Within r2SCAN, the (010) surface of Ga3AlAs4 in Cm (9.9 Å film) is found to have an E$_{vac}$ − E$_{CBM}$ of 3.83 eV.

Within PBE+D4, the (11-20) surface of InGaNSb in P3m1 (7.8 Å film) is found to have an E$_{vac}$ − E$_{CBM}$ of 4.30 eV.

The (100) surface plane of Ge2 Si1 in #74 (7.9 Å film, hydrogen-capped) was studied in r2SCAN+rVV10, where its E$_{vac}$ − E$_{CBM}$ equals 3.22 eV.

The (11$\bar{2}$0) surface plane of ordered Cd$_{0.5}$Zn$_{0.5}$Te in #156 (6.8 Å film) was studied in HSE06@PBE, where its E$_{vac}$ − E$_{CBM}$ equals 3.33 eV.

An ultrathin sheet of Ge1 Sb2 Se2 Te2 in #160 (1 layer) was studied in r2SCAN+rVV10 (remark: doubtful), where its E$_{vac}$ − E$_{CBM}$ equals 5.40 eV.

Within BLYP, the (010) surface plane of β-TaNO (5.0 Å film) is found to have an E$_{vac}$ − E$_{CBM}$ of 2.16 eV.

Within LDA, the (001) surface plane of rutile titania (5.8 Å film) is found to have an E$_{vac}$ − E$_{CBM}$ of 4.34 eV. Experimentally, TiO2 (rutile, P42/mnm) has an electron affinity of 4 eV.

The (10-10) surface of HgZnS2 in P63mc (6.8 Å film) was studied in r2SCAN, where its E$_{vac}$ − E$_{CBM}$ equals 4.45 eV.

Within SCAN, the (11$\bar{2}$0) surface plane of Ge1 Si2 in #164 (7.8 Å film, hydrogen-capped) is found to have an E$_{vac}$ − E$_{CBM}$ of 3.41 eV.

Within PBEsol, a film with its surfaces parallel to the (010) planes of ordered Hf$_{0.5}$Zr$_{0.5}$O$_{2}$ (about 10 Å thick (on the ordered crystal's own axes), with S for the outermost O) is found to have an E$_{vac}$ − E$_{CBM}$ of 4.64 eV.

A film with its surfaces parallel to the (100) planes of hafnium dioxide (HfO$_{2}$) (about 10 Å thick, with Se for the outermost O) was studied in HSE06@PBE, where its E$_{vac}$ − E$_{CBM}$ equals 4.40 eV.

Within LDA, the (11$\bar{2}$0) surface plane of Al1 In1 P1 Sb1 in #160 (10.7 Å film) is found to have an E$_{vac}$ − E$_{CBM}$ of 4.48 eV.

Within PBEsol, a neutral Te-on-Bi antisite defect in a sheet of MnBi$_{2}$Te$_{4}$ (manganese bismuth telluride) (28-atom cell) (remark: doubtful) is found to have an E$_{vac}$ − E$_{CBM}$ of 4.64 eV.

Within revPBE+D3(BJ), the (110) surface plane of zinc blende aluminium arsenide in #216 (4.0 Å film) is found to have an E$_{vac}$ − E$_{CBM}$ of 3.71 eV. In experiments on AlAs (F-43m), the electron affinity is 3.5 eV (approximate value).

The (10$\bar{1}$0) surface plane of zincite (zinc(II) oxide) (11.4 Å film) was studied in PBE+D3, where its E$_{vac}$ − E$_{CBM}$ equals 4.91 eV. Experiment gives it an electron affinity of 4.6 eV ((10-10) face).

The (10-10) surface of wurtzite BP in P63mc (5.5 Å film) was studied in HSE06@PBE, where its E$_{vac}$ − E$_{CBM}$ equals 4.17 eV.